Computed values

CaBe2Ge2-type Ni2LaAs2 by r2SCAN meta-GGA → ρ 7.92 g/cm^3, E_coh 4.72 eV atom⁻¹, Fermi-level density of states 0.38 per eV per atom
manganese cobalt nickel arsenide (Mn3Co2NiAs3) in Amm2, #38 by r2SCAN meta-GGA → magnetic moment 1.1 Bohr magnetons per atom
sodium uranium oxide (NaUO3) in Im-3, #204 by r2SCAN meta-GGA → largest local moment 0.91 Bohr magnetons, μ0M 0.00 T, min(E_non-FM) − EFM -12 meV per magnetic atom; vs experiment: NaUO3 (Pnma): ordered moment 0.2 μB (for U, low-temperature neutron powder diffraction)
silver gold sulfide (AgAuS) in Cmcm, #63 by HSEsol → average volume per atom 21 Å³/atom
potassium lanthanum vanadium oxide (KLa2VO5) in I4/mcm, #140 by DFT (PBE) → formation energy per atom -2.7 eV atom⁻¹
cesium nickel chromium sulfide (Cs4Ni3Cr3S8) in Cmm2, #35 by DFT (PBE) → formation energy per atom -0.8 eV atom⁻¹
TlNO2 in P3121, #152 by HSE06 hybrid DFT → calculated E_gap 3.2 eV
GdNpO4 in P4/mmm by r2SCAN meta-GGA → formation energy per atom -3.6 eV atom⁻¹
scandium copper silicide (Sc2CuSi2) in C2/m, #12 by r2SCAN meta-GGA → magnetic moment 0.1 Bohr magnetons per atom
Cd3AsI3 in Pm, #6 by HSE06 hybrid DFT → calculated E_gap 1.9 eV
lithium strontium antimonide (LiSrSb) in Pnma, #62 by r²SCAN+rVV10 → average volume per atom 27 Å³/atom; vs experiment: volume 27.29 Å³/atom (diffraction)
EuWO4Cl in C2/m by r2SCAN meta-GGA → formation energy per atom -2.6 eV atom⁻¹
potassium antimonide (K5Sb4) in C2/m, #12 by r2SCAN meta-GGA → magnetic moment 0.0 Bohr magnetons per atom
Sr2GeO4 in Fddd, #70 by DFT (PBE) → formation energy per atom -2.5 eV atom⁻¹
UThO2N2 in R-3m, #166 by r2SCAN meta-GGA → magnetic moment 0.0 Bohr magnetons per atom
cesium copper chloride (Cs2Cu2Cl5) in P4/mmm, #123 by r²SCAN+rVV10 → largest local moment 0.37 Bohr magnetons, μ0M 0.00 T, Fermi-level spin polarization magnitude 0.0 %, min(E_non-FM) − EFM -13 meV per magnetic atom
intermetallic BaMgZnBi2 in P3m1, #156 by HSE06+D3 → calculated E_gap 0.2 eV
cesium niobium vanadium bromide (Cs2NbVBr6) in P-3m1, #164 by r²SCAN+rVV10 → largest local moment 2.59 Bohr magnetons, μ0M 0.22 T
Li3B13N14 in P1, #1 by r²SCANh → calculated E_gap 4.1 eV
bismuth manganese gallium oxide (Bi2MnGaO6) in Cm, #8 by r²SCAN+U+rVV10 → formation energy per atom -1.7 eV atom⁻¹
Zn2AgBS4 in I-4, #82 by r²SCANh → magnetic moment 0.0 Bohr magnetons per atom
AgSbTe2 in R-3m by r2SCAN meta-GGA → average volume per atom 28 Å³/atom; vs experiment: AgSbTe2 (P4/mmm): volume 27.91 Å³/atom (293 K, diffraction)
manganese vanadium oxide (MnVO3) in Cc, #9 by r2SCAN meta-GGA → ρ 5.02 g/cm^3, formation energy with respect to competing phases 41 meV per atom, E_coh 5.64 eV atom⁻¹, Fermi-level density of states 0.14 per eV per atom
intermetallic Eu3Mg in Immm, #71 by the free ion's multiplets → μ_eff (free f ion, 300 K) 7.9 Bohr magnetons
lithium rhodium titanium oxide (LiRhTiO4) in Imma, #74 by PBEsol, harmonic → minimum PBEsol ω_opt at Γ (< 0 if imaginary) -191 cm⁻¹, highest zone-centre vibrational frequency in PBEsol neglecting LO–TO splitting 596 cm⁻¹, minimum phonon wavenumber over wave vectors that double the unit cell (DFT-PBEsol, negative when imaginary) -179 cm⁻¹, most negative phonon frequency (PBEsol, 0 if no imaginary modes) -191 cm⁻¹, maximum lattice vibrational frequency at the PBEsol level 651 cm⁻¹
RhAgP2Se6 in P-31c, #163, start: r²SCAN by G0W0@r²SCAN → smallest direct quasiparticle gap from G0W0 on top of r2SCAN 1.43 eV, Eg,dir − Eg (G0W0 on r2SCAN) 0.04 eV
intermetallic Nb2NiOs5 in Pmmn, #59 by r2SCAN meta-GGA → formation energy per atom -0.1 eV atom⁻¹
manganese palladium silicide (MnPdSi) in Pnma, #62 by r2SCAN meta-GGA → largest local moment 3.54 Bohr magnetons, μ0M 0.90 T, Fermi-level spin polarization magnitude 7 %
yttrium nickel aluminum germanide (Y2NiAl4Ge2) in I4/mmm, #139 by r2SCAN meta-GGA → ρ 4.93 g/cm^3, formation energy with respect to competing phases -24 meV per atom, E_coh 4.58 eV atom⁻¹, Fermi-level density of states 0.33 per eV per atom
lead magnesium chloride (PbMg2Cl6) in P-31m, #162 by HSEsol → average volume per atom 25 Å³/atom
sodium sulfide (Na2S) in Amm2, #38 by r2SCAN meta-GGA → ρ 2.05 g/cm^3, formation energy with respect to competing phases 40 meV per atom, E_coh 2.94 eV atom⁻¹; vs experiment: Na2S (Fm-3m): density 1.9 g/cm³; Na2S (antifluorite, Fm-3m): cohesive energy 207.4 kcal/mol
scandium zirconium nitride (Sc3Zr2N4) in R-3m, #166 by r2SCAN meta-GGA → ρ 5.23 g/cm^3, formation energy with respect to competing phases 61 meV per atom, E_coh 6.60 eV atom⁻¹, Fermi-level density of states 0.32 per eV per atom